Crystal, Space group, System, Method, Remark, Result, experiment
K2TeS3, Cc, -, PBEsol, -, static dielectric constant 8.1, -
trigonal Ga2AlAsN2, P3m1, -, HSE06, -, density of states within about 0.2 eV of the Fermi level 0.091 states/eV per atom, -
tetragonal MnZn3Te4, P-42m, -1.6% (110) biaxial strain, r2SCAN+rVV10, -, net magnetic moment 0.00 μB/atom, -
SrLaGa4, I-4m2, -, PBEsol, -, bulk modulus 61 GPa, -
InSn, P63/mmc, -, HSE06, -, volume 29.1 Å³/atom, -
hexagonal TiAu2Al, P63/mmc, -, PBEsol, -, elastic constant C33 260.8 GPa; elastic constant C44 47.60 GPa; Poisson's ratio (Hill average) 0.338; longitudinal speed of sound in a polycrystal 4.447 km/s; transverse speed of sound in a polycrystal 2.200 km/s; elastic Debye temperature 286.1 K, -
InAl3N3As, Pm, at 16 GPa, AM05, -, density of states within about 0.2 eV of the Fermi level 0.059 states/eV per atom, -
tetragonal MnFe2ZnN, P4/mmm, -, SCAN, doubtful: it includes the strain energy of another functional's geometry, formation energy -0.22 eV/atom, -
MgPb3O4, P-43m, -, HISS, -, theoretical smallest direct gap 2.218 eV; hole mass (harmonic mean over directions) 0.901 m_e, -
tetragonal lithium tetrachlorozincate, P-42m, -, r2SCAN+D3(BJ), -, highest zone-centre vibration of the computed cell 383.1 cm⁻¹, -
MgSnP2, I-42d, -, PET-OMAD-S (machine-learned potential), -, volume 24.8 Å³/atom, -
orthorhombic tin monosulfide, Pnma, +3% (100) biaxial strain, PBEsol, doubtful: it relaxed to a cell whose proportions differ from the given one's by over 8%, theoretical band gap 0.79 eV, unstrained SnS (Pnma): band gap = 1.09 eV
tetragonal TiZrCrRu, P4mm, -, PBEsol, -, longitudinal speed of sound in a polycrystal 5.774 km/s; transverse speed of sound in a polycrystal 3.044 km/s; elastic Debye temperature 408.2 K, -
Si5CGe4, R3m, -1% uniaxial strain along [0001], r²SCAN, -, mean transverse strain 0.178 %, -
orthorhombic HfAgNiCu, Pmmm, -, PET-OMat-S (machine-learned potential), -, volume 15.4 Å³/atom, -
A15 Mo3Sn, Pm-3n, -, HSE12s, -, density of states within about 0.4 eV of the Fermi level 0.444 states/eV per atom, -
cubic ordered LaIn0.5Al0.5, Fm-3m, -, rMS-RPBEl, -, volume 29.3 Å³/atom, -
trigonal Ru2NiAl3, P-3m1, "under biaxial strain of +4.5% in the (0001) plane, other dimensions fixed", vdW-DF3-opt2, -, "density of states within about 0.2 eV of the Fermi level 0.266 states/eV per atom; energy relative to the unstrained cell 67.66 meV/atom; mean in-plane stress, positive in tension 16.75 GPa", -
trigonal Mg2H2O3, P-3m1, uniaxial strain ∥ [11-20]: -1%, rVV10, -, volume 8.6 Å³/atom, -
Pb2CdSnS4, R-3m, -, r²SCAN, -, density 6.575 g/cm³; mean distance to the nearest neighbour 2.870 Å; lattice constant a 4.101 Å; lattice constant c 40.25 Å; mean distance from the S site to its 6 nearest neighbours 2.904 Å, -
tetragonal MgZnSn2As4, I-4, -, PBEsol, doubtful: the gap is so narrow that the bands may be crossed or inverted, theoretical band gap 0.14 eV, -
cubic indium phosphide, F-43m, shear strain of +3.6% between the [001] and [110] directions, HSE06, without LO-TO splitting, highest zone-center phonon frequency 304 cm-1, "unstrained InP (zincblende, F-43m): highest zone-centre phonon = 308.2 cm⁻¹ (4.2 K, quoted from earlier work)"
monoclinic Cs2BaMg2S4, C2/m, -, r²SCAN, -, static dielectric constant 8.4, -
hexagonal HfPtGe, P-62m, -, PBEsol, without LO-TO splitting, highest zone-center phonon frequency 250 cm-1, -
alpha-Ti, P63/mmc, -0.5% uniaxial strain along [11-20], r²SCAN, without LO-TO splitting, highest zone-center phonon frequency 169 cm-1, -
monoclinic BaPdO3, C2/m, -, PBEsol, -, mean electronic relative permittivity 5.812; long-wavelength refractive index (mean over directions) 2.411, -
MnSi2, P6422, -, optPBE-vdW, without LO-TO splitting, highest zone-center phonon frequency 436 cm-1, -
rhombohedral potassium nitrate, R3m, -, HSE12s, -, theoretical smallest direct gap 5.639 eV, -
monoclinic Pb4Se2STe, Cm, uniaxial strain ∥ [001]: -1%, HISS+SOC, -, volume 30.1 Å³/atom, -
monoclinic InGa3P2Sb2, Pm, -, HSE06, -, bulk modulus 62 GPa, -
rhombohedral MnSnF6, R-3, -, PBEsol, not the ground state, theoretical band gap 0.92 eV, -
monoclinic MgGeP2O8, C2/m, uniaxial strain ∥ [001]: +2%, r²SCAN, -, "energy relative to the unstrained cell 1.435 meV/atom; uniaxial stress, positive in tension 2.157 GPa", -